Computed values

- HgNiC6N6 [#225]: MACE-MPA-0 (machine-learned potential) lowest optical-branch frequency at the BZ center (negative for an imaginary mode) -98.92 1/cm
- Cd3Pb3Se2Te4 [Cm]: DFT (r2SCAN) theoretical bandgap energy 1.29 eV
- TaBiCa2O6 [#12]: DFT (PBEsol) mass density 6.801 g/cc, ⟨dNN⟩ 2.090 Å, lattice parameter a 9.864 Å, unit cell dimension b 5.841 Å, cell length c 5.754 Å, cell angle beta (conventional cell) 123.5 degrees
- AgTa [#129], at the lattice parameters of TaPd: HSEsol theoretical bandgap energy 0.00 eV
- Ni4PtCo2 [#44]: EAM (force field) lowest optical-branch frequency at the BZ center (negative for an imaginary mode) 61.11 1/cm
- Cu3FeZr4 [#123]: DFT (r2SCAN) bulk elastic modulus 123 GPa
- Ba2Sr2Se3Te [I4/mmm], at 4 GPa: DFT (r2SCAN) average volume per atom 33.0 Å^3/atom
- Ni3Co3Fe [#160]: MACE-MPA-0 (machine-learned potential) bulk elastic modulus 192 GPa
- TiLa2CaP4 [#10]: DFT (PBEsol) formation enthalpy -1.23 eV atom⁻¹
- ScMg2As2 [#164], -3% (10-10) biaxial strain, out-of-plane dimension fixed: HSE06+D3(BJ) density of states N(E) averaged over approximately EF ± 0.2 eV 0.337 states/eV per atom, elastic strain energy 20.59 meV atom⁻¹, mean biaxial stress (tension positive) -6.052 GPa
- Fe3RuTi4 [#139], -0.75% (001) biaxial strain: DFT (r2SCAN) average volume per atom 13.0 Å^3/atom
- GaSr3 [#123]: DFT (PBEsol) lattice parameter a 3.954 Å, cell length c 10.06 Å, mass density 3.511 g/cc, ⟨dNN⟩ 3.478 Å
- La5Ag4Sn [P4/mmm]: AM05 theoretical bandgap energy 0.00 eV
- HgCdSe2 [#74]: PET-OMAD-S (machine-learned potential) relative energy E_rel (reference: P4/mmm ordering) 3.619 meV atom⁻¹
- Ni3GeS4 [#25]: hybrid DFT (HSE06) theoretical bandgap energy 0.00 eV
- HgS [#160]: PBE0 theoretical bandgap energy 0.96 eV; vs measured: HgS (α (cinnabar, hexagonal), P3121): band gap 2.0 eV
- W2AgLaO8 [#82], uniaxial strain ∥ [110]: +1%: hybrid DFT (HSE06) theoretical minimum direct energy gap 4.760 eV, elastic strain energy 0.301 meV atom⁻¹, longitudinal stress in uniaxial tension (+) or compression (−) 0.795 GPa
- Bi7PS12 [#6]: r2SCAN+D3(BJ) theoretical bandgap energy 0.89 eV
- MoTiS2Te2 [#187]: rev-vdW-DF2 density of states N(E) averaged over approximately EF ± 0.2 eV 0.722 states/eV per atom, spin polarisation of the electronic states near the Fermi level 24.76 %, largest local spin magnetic moment μ_spin 0.172 Bohr magnetons
- SnPbO3 [#167], external pressure of 6 GPa: DFT (PBEsol) theoretical minimum direct energy gap 2.674 eV; vs measured: SnPbO3 (Fd-3m) at ambient pressure: band gap 2.8 eV (powder, UV-vis diffuse reflectance)
- NiPd6Fe [#123]: EAM (force field) average volume per atom 14.0 Å^3/atom
- Bi2Zn2Ca [#164]: BEEF-vdW (remark: without LO-TO splitting) highest Γ-point phonon frequency 155 1/cm
- V6NO [#148]: DFT (PBEsol) formation enthalpy -0.91 eV atom⁻¹
- SnPd4Sb [#99]: OFR2 formation enthalpy -0.43 eV atom⁻¹